Computed values

Crystal  Space group  Case  observed  Theory  Remark  Result
Mo3Ni2O8  P63mc  -  band gap = 1.7 eV (polar hexagonal A2Mo3O8 (kamiokite type), single crystal, optical transmittance)  r²SCAN  doubtful: this method may have relaxed the cell to another structure than the given one  theoretical band gap 0.00 eV
ordered Cd0.5Hg0.5S0.25Te0.75  P3m1  -0.5% biaxial strain in the (0001) plane  -  PBEsol  -  energy relative to the unstrained cell 0.371 meV/atom; mean in-plane stress, positive in tension -0.374 GPa
RhFeBaO6  P312  at 1.5 GPa  -  vdW-DF-cx  doubtful  volume 13.6 Å³ per atom
Al2NiIr2MnSc2  P-4m2  -  -  PET-OMat-S (machine-learned potential)  -  elastic constant C44 83.53 GPa; Poisson's ratio (Hill average) 0.361; longitudinal speed of sound in a polycrystal 4.632 km/s; transverse speed of sound in a polycrystal 2.159 km/s; elastic Debye temperature 293.3 K
Lu2SeO5  Aem2  -  -  optPBE-vdW  doubtful: the cell isn't fully relaxed  energy of formation -2.71 eV per atom
Al2CuPSe2  I-4m2  -  -  r²SCAN  doubtful  mean electron mass 0.51 electron masses
IrMoTaV  F-43m  -  -  r2SCAN+SOC  -  theoretical band gap 0.00 eV
SnSeO5  C2/c  at 1.5 GPa  -  r²SCAN  -  onset of strong absorption (10 per μm) 4.178 eV; reflectance at 589 nm 9.940 %; refractive index at 589 nm 1.921; extinction coefficient at 589 nm 0.000; refractive index at 193 nm 2.054; extinction coefficient at 193 nm 0.546
PuGe  Pnma  +1.5% biaxial strain in the (100) plane, other dimensions held  -  HSE06  -  net moment 2.92 μB per atom
In2Sc2C  R-3m  -  -  PBEsol  -  lowest optical phonon at the zone centre (negative if imaginary) 40.07 cm⁻¹
AgPt  Pmmn  -  -  PET-OMAD-S (machine-learned potential)  -  energy of formation 0.01 eV per atom
Al2GaCo  Cmcm  -1% biaxial strain in the (010) plane  -  r²SCAN  -  lattice constant a 2.999 Å; lattice constant b 9.239 Å; lattice constant c 7.869 Å; density 5.564 g/cm³; mean distance to the nearest neighbour 2.432 Å; shortest distance from Al to its first shell of neighbours 2.414 Å